DFT results

Q: What does MS-B86bl give for TlSeS (P2₁/c)?
A: The hole mass (harmonic mean over directions) is 0.515 m_e.

Task: estimate the LDA result for PTe (I4/mmm) (remark: without LO-TO splitting).
Answer: top optical phonon 368 cm-1

Q: What does r2SCAN give for W3GeSi2 (P4/mmm)?
A: The resistivity times mean free path, ρλ (along c) is 9.011 10⁻¹⁶ Ω m².

Task: estimate the HISS result for ZrV₂S₄Se₂ (P3̄m1) (biaxial ε∥ = -2.25%, (0001) plane).
Answer: theoretical band gap 0.00 eV

Task: estimate the SevenNet-0 (machine-learned potential) result for ordered Ga₀.₂₅In₀.₅Al₀.₂₅N (Cmmm) (using the ScIn₂AlN₄ cell parameters).
Answer: lowest optical phonon at the zone centre (negative if imaginary) -236.5 cm⁻¹

Task: estimate the SevenNet-0 (machine-learned potential) result for InPO₄ (I4̄).
Answer: elastic constant C44 12.15 GPa, Poisson's ratio (Hill average) 0.241, longitudinal speed of sound in a polycrystal 3.305 km/s, transverse speed of sound in a polycrystal 1.931 km/s and elastic Debye temperature 239.3 K

Task: estimate the PBEsol result for ScAu₄Zn (P1̄).
Answer: volume 17.0 Å³/atom

Q: What does r²SCAN+SOC give for NbPdZn₂ (P4/mmm)?
A: The volume is 14.9 Å³/atom.

Task: estimate the mBJ result for CaPtWO₆ (P312).
Answer: hole mass (harmonic mean over directions) 2.630 m_e

Task: estimate the r2SCAN result for ReFe₂Ni (P4/mmm) (2.5 GPa).
Answer: volume 11.8 Å³/atom

Q: What does r²SCAN+SOC give for WPd₃Cu₂ (P4/mmm)?
A: The density of states within about 0.2 eV of the Fermi level is 0.548 states/eV per atom.

Experimentally, Ta2O5 (Pmmm) has a volume of 12.73 Å³/atom (diffraction).
Q: What does PBEsol give for Ta₂O₅ (C2/m) (remark: doubtful)?
A: The volume is 17.9 Å³/atom.

Task: estimate the PET-OMAD-S (machine-learned potential) result for LiN₃ (R3̄m).
Answer: lowest optical phonon at the zone centre (negative if imaginary) 107.7 cm⁻¹

Task: estimate the r2SCAN result for BaMgB₂O₅ (C2) (remark: doubtful).
Answer: hole mass (harmonic mean over directions) 2.965 m_e

Task: estimate the MACE-MPA-0 (machine-learned potential) result for CuGa3P2S2 (P-4m2).
Answer: lowest optical phonon at the zone centre (negative if imaginary) 64.79 cm⁻¹

Task: estimate the PBEsol result for Mo₂Ru₃Ni (P6̄m2).
Answer: lowest optical phonon at the zone centre (negative if imaginary) 68.09 cm⁻¹